DFT-PBEsol run on ordered Mg0.5Zn0.5O (space group P-6m2) finished: directional harmonic mean hole mass ⟨1/mh*⟩⁻¹ = 1.007 m_e
DFT (LDA) run on In2Ga2Al3P7 (space group I-4m2), -3% uniaxial strain along [001], other dimensions held finished: directional harmonic mean hole mass ⟨1/mh*⟩⁻¹ = 0.374 m_e
DFT (LDA) run on MoSSe, two-dimensional crystal finished: directional harmonic mean hole mass ⟨1/mh*⟩⁻¹ = 0.668 m_e
DFT (LDA) run on ordered W0.5Mo0.5O2 (space group P-6m2) finished: directional harmonic mean hole mass ⟨1/mh*⟩⁻¹ = 0.478 m_e
DFT-r2SCAN run on PbBiFeTiO6 (space group Imm2), ε_biax = +3% in the (001) plane, all other strains zero (remark: doubtful) finished: directional harmonic mean hole mass ⟨1/mh*⟩⁻¹ = 0.633 m_e
DFT-PBE run on pyrophanite (MnTiO3) (space group R-3) finished: directional harmonic mean hole mass ⟨1/mh*⟩⁻¹ = 2.477 m_e, highest spin magnetic moment among all atomic sites = 4.330 Bohr magnetons; vs expt.: ordered moment = 4.6 μB (for Mn, neutron diffraction)
DFT-PBEsol run on YIn2AlO6 (space group R3), +1.6% strain applied along the [0001] axis finished: directional harmonic mean hole mass ⟨1/mh*⟩⁻¹ = 1.968 m_e, strain-induced change in total energy = 1.592 meV per atom, longitudinal stress in uniaxial tension (+) or compression (−) = 2.957 GPa
GFN1-xTB (tight binding) run on WMoS4 (space group P-6m2), +1.2% biaxial strain in the (0001) plane (remark: doubtful: it relaxed to a cell whose proportions differ from the given one's by over 8%) finished: directional harmonic mean hole mass ⟨1/mh*⟩⁻¹ = 0.683 m_e, strain-induced change in total energy = 3.237 meV per atom, direction-averaged in-plane stress σip (positive for tension) = 2.453 GPa
DFT-PBE run on ordered Mg0.5Zn0.5Zr2O5 (space group Amm2) finished: directional harmonic mean hole mass ⟨1/mh*⟩⁻¹ = 3.188 m_e, GH = 53.18 GPa, Young's modulus (Voigt–Reuss–Hill average) = 142.1 GPa, Poisson's ratio (Hill) = 0.336, longitudinal acoustic velocity (polycrystalline average) = 6.829 km/s
DFT (LDA) run on ZnAl2SiO6 (space group P-3m1) finished: directional harmonic mean hole mass ⟨1/mh*⟩⁻¹ = 1.366 m_e
DFT-PBEsol run on MgO (space group P42/mnm), -2% uniaxial strain along [001] finished: directional harmonic mean hole mass ⟨1/mh*⟩⁻¹ = 1.978 m_e, strain-induced change in total energy = 2.010 meV per atom, longitudinal stress in uniaxial tension (+) or compression (−) = -2.603 GPa
DFT-PBEsol run on ordered Li2TiSi0.5Ge0.5O5 (space group P-4m2), under biaxial strain of +2.4% in the (001) plane finished: directional harmonic mean hole mass ⟨1/mh*⟩⁻¹ = 1.481 m_e, strain-induced change in total energy = 6.170 meV per atom, direction-averaged in-plane stress σip (positive for tension) = 3.948 GPa
DFT-r2SCAN run on nitratine (NaNO3) (space group R-3c), at 6 GPa (remark: doubtful) finished: directional harmonic mean hole mass ⟨1/mh*⟩⁻¹ = 6.320 m_e
DFT-r2SCAN run on wurtzite CdS (space group P63mc), +6.75% shear, axes [0001] and [1-100] finished: directional harmonic mean hole mass ⟨1/mh*⟩⁻¹ = 0.412 m_e, strain-induced change in total energy = 5.322 meV per atom, shear stress σs = 0.985 GPa; vs expt.: unstrained CdS (P63mc): hole mass = 0.8 m_e (density-of-states)
DFT-PBEsol run on ordered Mg0.2Cd0.6Zn0.2Te (space group Cm), under biaxial strain of +2% in the (001) plane finished: directional harmonic mean hole mass ⟨1/mh*⟩⁻¹ = 0.200 m_e, strain-induced change in total energy = 4.061 meV per atom, direction-averaged in-plane stress σip (positive for tension) = 1.039 GPa
DFT-PBEsol run on ordered Sn0.5Si0.5O2 (space group C2) (remark: doubtful) finished: directional harmonic mean hole mass ⟨1/mh*⟩⁻¹ = 6.668 m_e
DFT (LDA) run on WGeSi2O8 (space group P3m1) finished: directional harmonic mean hole mass ⟨1/mh*⟩⁻¹ = 2.502 m_e
DFT-PBE run on BiSbO4 (space group I41/a), external pressure of 2.5 GPa (remark: doubtful) finished: directional harmonic mean hole mass ⟨1/mh*⟩⁻¹ = 1.505 m_e
DFT-PBEsol run on Ca3VS4 (space group Pm-3m) finished: directional harmonic mean hole mass ⟨1/mh*⟩⁻¹ = 2.228 m_e, GH = 46.03 GPa, Young's modulus (Voigt–Reuss–Hill average) = 112.6 GPa, highest phonon frequency at q = 0 for the cell used in the calculation = 308.5 1/cm, highest spin magnetic moment among all atomic sites = 2.495 Bohr magnetons, Poisson's ratio (Hill) = 0.223
DFT-PBEsol run on Ga2Se3 (space group P6122), external pressure of 6 GPa finished: directional harmonic mean hole mass ⟨1/mh*⟩⁻¹ = 0.507 m_e
SCAN run on CdGa2S4 (space group Fd-3m), constrained to the CdIn2S4 lattice finished: directional harmonic mean hole mass ⟨1/mh*⟩⁻¹ = 0.800 m_e; vs expt.: unstrained CdGa2S4 (I-4): hole mass = 0.59 m_e (single crystal, 10 K, analysis of measured exciton spectra)
rev-vdW-DF2 run on ordered MoSe1.25S0.75 (space group Cm) finished: directional harmonic mean hole mass ⟨1/mh*⟩⁻¹ = 0.921 m_e
PBEsol+U run on ordered Ba0.5Ca0.5TiO3 (space group P4mm), constrained to the BaSrTi2O6 lattice (remark: doubtful) finished: directional harmonic mean hole mass ⟨1/mh*⟩⁻¹ = 1.496 m_e
vdW-DF2 run on ordered Hf0.5Zr0.5O2 (space group P-4m2), uniaxial ε_[110] = +3%, ε⊥ = 0 (remark: doubtful) finished: directional harmonic mean hole mass ⟨1/mh*⟩⁻¹ = 1.549 m_e
DFT (LDA) run on CsPbCl2Br perovskite (space group P4/mmm) finished: directional harmonic mean hole mass ⟨1/mh*⟩⁻¹ = 0.159 m_e
DFT-PBEsol run on ordered Sr0.5Ca0.5HfO3 (space group P4/mmm), external pressure of 3 GPa (remark: doubtful) finished: directional harmonic mean hole mass ⟨1/mh*⟩⁻¹ = 1.206 m_e
DFT-PBE run on ordered AlP0.5As0.5 (space group R3m) finished: directional harmonic mean hole mass ⟨1/mh*⟩⁻¹ = 0.278 m_e, GH = 43.33 GPa, Young's modulus (Voigt–Reuss–Hill average) = 108.9 GPa, C11 = 140.3 GPa, C12 = 46.05 GPa
DFT-PBEsol run on CSi5N8 (space group I-4), -0.5% strain applied along the [001] axis (remark: doubtful) finished: directional harmonic mean hole mass ⟨1/mh*⟩⁻¹ = 1.415 m_e
DFT-PBE run on CuAu-ordered Al0.5Ga0.5As (space group P-4m2) finished: directional harmonic mean hole mass ⟨1/mh*⟩⁻¹ = 0.134 m_e
DFT-PBEsol run on Li3PS2Se2 (space group Fmm2), -1.5% uniaxial strain along [001] finished: directional harmonic mean hole mass ⟨1/mh*⟩⁻¹ = 1.370 m_e
DFT-r2SCAN run on CdBr2, two-dimensional crystal (remark: doubtful) finished: directional harmonic mean hole mass ⟨1/mh*⟩⁻¹ = 0.987 m_e
GLLB-SC run on Cd3ZnSe4 (space group Cm), -2% biaxial strain in the (010) plane finished: directional harmonic mean hole mass ⟨1/mh*⟩⁻¹ = 0.313 m_e